Calculated properties

- AgLi₃Lu₄Se₈ [P3̄m1, No. 164]: PET-OMAD-S (machine-learned potential) mean atomic volume 21.7 A^3/atom
- Al₄Zr₅ [P6₃/mcm, No. 193]: DFT-PBEsol mean atomic volume 19.3 A^3/atom
- Bi2AsS [R-3m]: RPA@r²SCAN heat of formation -0.08 eV atom⁻¹
- As₂Ta [C2/m, No. 12], +2% biaxial strain in the (001) plane, other dimensions held: DFT (r2SCAN) energy relative to the unstrained structure 14.86 meV atom⁻¹, ⟨σ_∥⟩ (tension positive) 6.336 GPa
- NaHg [Pmma], at 4 GPa, started as Pmma: DFT (r2SCAN) mean atomic volume 21.6 A^3/atom; vs observed: NaHg (Cmcm) at ambient pressure: volume 25.26 Å³/atom (diffraction)
- alpha-NiS [P6₃/mmc, No. 194], -2.25% biaxial strain in the (0001) plane, other dimensions held: DFT (r2SCAN) (remark: doubtful) mean carrier speed at the Fermi energy 3.538 10⁵ m/s, energy relative to the unstrained structure 15.39 meV atom⁻¹
- GeHgK₂Se₄ [I4̄2m, No. 121]: DFT-PBEsol heat of formation -0.69 eV atom⁻¹
- Pt₂Se₃TaTe₃ [Cm, No. 8], at 4 GPa: HSE06+D3(BJ) calculated band-gap energy 0.00 eV
- Ca₃Y [Cmmm, No. 65]: PET-OMAD-S (machine-learned potential) total energy with respect to the P4/nmm structure 49.67 meV atom⁻¹
- CuO₂ [P4₂/mnm, No. 136]: r²SCAN+D3(BJ) mass density 5.713 g/cm^3, average distance from each atom to its closest neighbor 1.887 Å, a 4.342 Å, c 2.946 Å, minimum Cu–neighbor distance d_min 1.887 Å
- Cu2CoSnS4 [Fmm2], -2% uniaxial strain along [010]: MACE-MPA-0 (machine-learned potential) mean atomic volume 19.4 A^3/atom; vs observed: unstrained Cu2CoSnS4 (I-42m): volume 19.63 Å³/atom (diffraction)
- BaCu₂Ga [R3̄m, No. 166]: DFT (r2SCAN) heat of formation -0.25 eV atom⁻¹